MnCr₃Se₈ (space group R-3m, #166) by rev-vdW-DF2 → V/N 20.5 A^3/atom
Ni₂CoRu (space group Imm2, #44), +1.5% uniaxial strain along [001] by DFT-PBEsol → V/N 11.3 A^3/atom
Sb3Se4 (space group P63/m) by DFT-PBEsol → V/N 26.8 A^3/atom
CuPd (space group R-3m, #166), at 3 GPa by DFT-PBEsol → V/N 12.9 A^3/atom [measured: CuPd (Pm-3m) at ambient pressure: volume = 13.34 Å³/atom (diffraction)]
Zr₂Pr₂O₅S₂ (space group I4/mmm, #139) by DFT-PBEsol → V/N 17.0 A^3/atom
Sc2CI2 (space group P-3m1), -1.5% biaxial strain in the (0001) plane by rev-vdW-DF2 → V/N 22.4 A^3/atom
C22H12Se4 (space group P-1) by r²SCAN+rVV10 → V/N 11.4 A^3/atom
Sc₆Mg₂O (space group Fm-3m, #225) by DFT-HSE06 → V/N 21.0 A^3/atom
Mg₅Hg₂S₄Se₃ (space group R3m, #160), +3% biaxial strain in the (11-20) plane by DFT-PBEsol → V/N 25.6 A^3/atom
TaZrSr₂O₆ (space group Fm-3m, #225) by MACE-MPA-0 (machine-learned potential) → V/N 14.0 A^3/atom
Ni₃Pt₂Co₂ (space group R3m, #160) by DFT-PBEsol → V/N 12.1 A^3/atom
NaNbS2 (space group P-6m2) by DFT-r2SCAN → V/N 18.0 A^3/atom [measured: NaNbS2 (P63/mmc): volume = 17.81 Å³/atom (diffraction)]
WC-type MoC, -1% uniaxial strain along [1-100] by DFT-r2SCAN → V/N 10.3 A^3/atom
WSbS₅ (space group C2/c, #15) by DFT-r2SCAN → V/N 23.2 A^3/atom
GeSeTe (space group P1, #1) by rev-vdW-DF2 → V/N 29.4 A^3/atom
double perovskite WCoCa₂O₆, no spin by DFT-r2SCAN → V/N 11.1 A^3/atom [measured: WCoCa2O6 (P21/c): volume = 11.67 Å³/atom (diffraction)]
ZnPt₄Hf₂Mg (space group R-3m, #166), -1.2% uniaxial strain along [0001] by r²SCAN+SOC → V/N 16.5 A^3/atom
ZnHgSe₂ (space group Cm, #8), Cm order with 54% unlike pairs by Stillinger-Weber (force field) → V/N 25.3 A^3/atom
TaYN₂O (space group P2₁/c, #14) by DFT-PBEsol → V/N 12.3 A^3/atom
Ba2SnTe3 (space group C2/c), +0.75% biaxial strain in the (001) plane by DFT-HSE06 → V/N 41.1 A^3/atom
ScLu₃Ge₄ (space group Cm, #8) by DFT-PBEsol → V/N 20.0 A^3/atom
Zr2Pd2InP (space group I-42d), +0.75% biaxial strain in the (100) plane by PET-MAD-S 1.6 (machine-learned potential) → V/N 19.9 A^3/atom
TiMnO3 (space group R3c), at 10 GPa by PET-OMat-S (machine-learned potential) → V/N 10.5 A^3/atom [measured: TiMnO3 (R-3) at ambient pressure: volume = 10.89 Å³/atom (diffraction)]
GaAgGeSe₄ (space group I-4, #82) by r²SCANh → V/N 25.4 A^3/atom
TiMo₃WC₅ (space group Amm2, #38) by PET-OMat-S (machine-learned potential) → V/N 10.5 A^3/atom
Ru4PtNi (space group Cm), Cm order with 38% unlike pairs by MACE-MPA-0 (machine-learned potential) → V/N 13.7 A^3/atom
MgTl₂H₄ (space group I4/mmm, #139) by DFT-PBEsol → V/N 14.5 A^3/atom
AlGa₆Hg (space group P4/mmm, #123), at 10 GPa by PET-OMat-S (machine-learned potential) → V/N 17.0 A^3/atom
Co7Ni3 (space group C2/m) by SevenNet-l3i5 (machine-learned potential) → V/N 10.8 A^3/atom
Ir₃Ag₂Co₂ (space group Cm, #8), +1.6% biaxial strain in the (001) plane by DFT-r2SCAN (remark: doubtful) → V/N 14.7 A^3/atom
AlZnHf₂ (space group Pmmm, #47) by DFT-r2SCAN → V/N 18.2 A^3/atom
chalcopyrite GaCuS₂ (space group I-42d, #122), -3.6% biaxial strain in the (110) plane by DFT-PBEsol → V/N 17.5 A^3/atom [measured: unstrained GaCuS2 (I-42d): volume = 18.75 Å³/atom (diffraction)]